Simulation summary

Compound	Space group	System	Theory	Remark	Result	observed
KAsS3	P1	-	GGA-PBEsol	-	calculated largest gap near EF 1.671 eV; calculated E_LUMO − E_HOMO 1.671 eV	-
trigonal CrTiWN3	P3m1, No. 156	nickel on the chromium site, 1 in 4	DFT-LDA	doubtful: the result may owe much to the strain of another method's geometry	spin polarization around the Fermi energy 28.56 %; total spin moment per cell 5.32 Bohr magnetons; largest atomic spin magnetic moment 1.511 Bohr magnetons	-
tetragonal WRh2	I4_1/amd, No. 141	(001) slab, 17.2 Å film	r²SCAN	-	surface energy γ 3.34 J m-2	-
monoclinic K3BAs2	C2/c, No. 15	(110) slab, 6.3 Å film	HSE	-	calculated energy band gap 1.72 eV	-
tetragonal Sr2Ca2SbBiO	I4mm, No. 107	-	BEEF-vdW	-	calculated largest gap near EF 0.875 eV; calculated E_LUMO − E_HOMO 0.875 eV	-
tetragonal Zr2Sn	I4/mmm, No. 139	(100) slab, 9.3 Å film	WC	doubtful: it includes the strain energy of another functional's geometry	surface energy γ 2.01 J m-2	-
LaNiGe3	I4mm	(100) surface, 6.6 Å film	HSE	doubtful: it includes the strain energy of another functional's geometry	surface energy γ 0.91 J m-2	-
AgIn3As2Te2	P-4m2	Sn substituting for In (next to 2 As and 2 Te), 1 in 12	SCAN+rVV10	doubtful: it includes the strain energy of another functional's geometry	energy of substitution 0.86 eV	-
La14AlSn	P4/mmm	neutral La vacancy (site 2 of 5), 32-atom cell, from the pure elements	SevenNet-l3i5 (machine-learned potential)	-	formation enthalpy 0.46 eV	-
cubic Cr3Ir	Pm-3n, No. 223	tantalum on the chromium site, 1 in 24	r2SCAN+rVV10	-	N(E) within ~0.4 eV of EF 1.282 states/eV per atom	-
In4GaAs2Sb3	Imm2	(100) surface, 8.9 Å film	PET-OMAD-S (machine-learned potential)	-	surface energy γ 0.43 J m-2	-
hexagonal cobalt metal	P6/mmm, No. 191	(0001) slab, 5.6 Å film	GGA-PBEsol	-	N(E) within ~0.2 eV of EF 1.069 states/eV per atom; spin polarization around the Fermi energy -68.80 %; largest atomic spin magnetic moment 2.033 Bohr magnetons	-
tetragonal MgPt5Ag2	I4/mmm, No. 139	-	r²SCAN	-	N(E) within ~0.2 eV of EF 0.728 states/eV per atom	-
rhombohedral Zr2Nb2CN3	R3m, No. 160	(11-20) slab, 4.8 Å film	GGA-PBEsol	-	N(E) within ~0.2 eV of EF 0.491 states/eV per atom	-
hexagonal ScCo2	P6_3/mmc, No. 194	(10-10) slab, 8.2 Å film	r²SCAN	-	avg. NN distance rNN 2.504 angstrom; distance between the top and bottom atomic planes of the slab 7.171 angstrom; shortest interatomic distance 2.303 angstrom	-
LaPd4Sn2	P42/mnm	(100) surface, 12.0 Å film	r²SCAN	-	work function φ 3.24 eV	-
monoclinic strontium metaniobate	C2/m, No. 12	-	GGA-PBEsol	-	calculated largest gap near EF 3.587 eV; calculated E_LUMO − E_HOMO 3.587 eV	SrNb2O6 (P21/c): band gap 4.18 eV (powder, UV-vis diffuse reflectance absorption edge)
SrInAlTe4	P4/nbm	-	HSE	-	calculated energy band gap 1.48 eV	-
cubic Li4V4Os4SnPb3	P-43m, No. 215	-	GGA-PBEsol	-	E_form 0.10 eV atom⁻¹	-
CaBiSbO4	Cm	-	GGA-PBEsol	-	calculated energy band gap 1.85 eV	-
cubic Sr4TaTi3O12	Im-3m, No. 229	neutral interstitial oxygen, 40-atom cell, from the pure elements	HSE	doubtful: it includes the strain energy of another functional's geometry	formation enthalpy -0.62 eV	-
hexagonal Ti2Co3Si	P6_3/mmc, No. 194	(10-10) slab, 4.1 Å film	optB88-vdW	-	N(E) within ~0.2 eV of EF 1.083 states/eV per atom	-
monoclinic Al8As7Sb	Cm, No. 8	lead on the aluminum site (site 5 of 8), 1 in 16	PBEsol+D3(BJ)	doubtful	total spin moment per cell 0.206 Bohr magnetons; largest atomic spin magnetic moment 0.022 Bohr magnetons	-
orthorhombic cobaltous chromate	Cmcm, No. 63	(110) slab, 4.5 Å film	HSE12s	-	calculated energy band gap 3.58 eV	-
Rh3PtAl4	P4/mmm	neutral Pt-on-Al antisite (next to 8 Rh), 32-atom cell	GGA-PBEsol	-	N(E) within ~0.4 eV of EF 0.394 states/eV per atom	-
monoclinic Sn3PtS5Se3	Pm, No. 6	chlorine on the sulfur site (site 1 of 5), 1 in 10	optB88-vdW	-	calculated largest gap near EF 0.582 eV; calculated E_LUMO − E_HOMO 0.000 eV	-
tetragonal Pd7InSb2	I4/mmm, No. 139	(100) slab, 4.0 Å film	PET-MAD-S 1.6 (machine-learned potential)	-	surface energy γ 1.23 J m-2	-
orthorhombic CsNa2As	Pmmn, No. 59	neutral missing sodium atom, 32-atom cell, from the pure elements	r²SCAN	-	formation enthalpy 1.15 eV	-
SrAuP	Immm	(100) surface, 8.6 Å film	SOGGA	doubtful: it includes the strain energy of another functional's geometry	surface energy γ 1.00 J m-2	-
PbSn2S2Se	Cmc21	(110) surface, 11.3 Å film	GGA-PBEsol	doubtful: the cell's symmetry or starting geometry may have kept it from a lower structure	surface energy γ 0.15 J m-2	-
Mo3Sb7	Im-3m	W substituting for Mo, 16.7% W	r²SCAN	-	N(E) within ~0.4 eV of EF 0.568 states/eV per atom	-
orthorhombic WCoPt	Imm2, No. 44	neutral tungsten-on-cobalt antisite defect, 27-atom cell	vdW-DF2	-	N(E) within ~0.4 eV of EF 0.861 states/eV per atom	-